First-principles data

Be3SiO5 [Cmc21] | r2SCAN | bulk modulus 179 GPa
ordered Ta0.5Nb0.5NiB [Pmn21] | PBE | magnetic moment 0.00 μB/atom
Y4Zn2Bi3 [P63/mmc] | r2SCAN | computed band gap 0.00 eV
MgVO2 [R-3m] | PBE | formation energy -2.16 eV/atom
HgF3 [Cmmm] | r2SCAN | magnetic moment 0.00 μB/atom
Cr2S2Cl [Pnma] | r2SCAN+rVV10 | volume 18.4 Å³/atom
Li3Lu3C2Cl4 [P-3m1] | HSE06 | computed band gap 1.16 eV
LiCu [P4/nmm] | r2SCAN | formation energy 0.02 eV/atom
lead molybdenum sulfide [R-3] | r2SCAN (remark: the magnetic order is undecided) | largest atomic moment 0.14 μB | magnetisation 0.06 T | size of the spin polarisation at Fermi level 11 % | lead of parallel spins over the best other order 2 meV per magnetic atom
ScGa2 [Imma] | r2SCAN | bulk modulus 90 GPa
NaGaSe2S2 [P1] | HSE06 | computed band gap 2.13 eV
chromium orthovanadate [Cc] | r2SCAN | formation energy -2.46 eV/atom
La2MgAg4In [P4/mmm] | r2SCAN | bulk modulus 66 GPa
K2LiNbO4 [Cmc21] | HSE06 | computed band gap 5.43 eV
potassium hexachloromanganate(IV) [Fm-3m] | r2SCAN+U+rVV10 fit to orders | magnon bandwidth by the fit to orders 3 meV | Curie-Weiss temperature by the fit to orders -28 K | magnon speed by the fit to orders 2.3 km/s [measured: Curie-Weiss temperature -35 K (K2PtCl6 type, powder, magnetic susceptibility)]
CoVO4 [C2] | r2SCAN+U | magnetic moment 0.00 μB/atom
LaPdIn [P-62m] | r2SCAN | magnetic moment 0.00 μB/atom
Ni6H [P-31m] | r2SCAN | volume 9.3 Å³/atom
MgPt5P [P4/mmm] | r2SCAN | density 16.09 g/cm³ | energy above competing phases -76 meV/atom | cohesive energy 5.43 eV/atom | states at Fermi level 0.39 per eV per atom
RaReO3 [Pm-3m] | r2SCAN linear response, Monte Carlo | Néel temperature by linear response 1105 K
Mg(ClO2)2·6H2O [P42/nmc] | r2SCAN+rVV10 | formation energy -0.99 eV/atom
bismuth trichloride [Pnma] | PBEsol, on the structure from r2SCAN+D4 | electronic permittivity in PBEsol 4.96
Cs2AgF4 [Cmce] | r2SCAN+rVV10 | volume 20.6 Å³/atom [measured: Cs2AgF4 (I4/mmm): volume 21.27 Å³/atom (diffraction)]
K5Th2F13 [Amm2] | r2SCAN | formation energy -3.78 eV/atom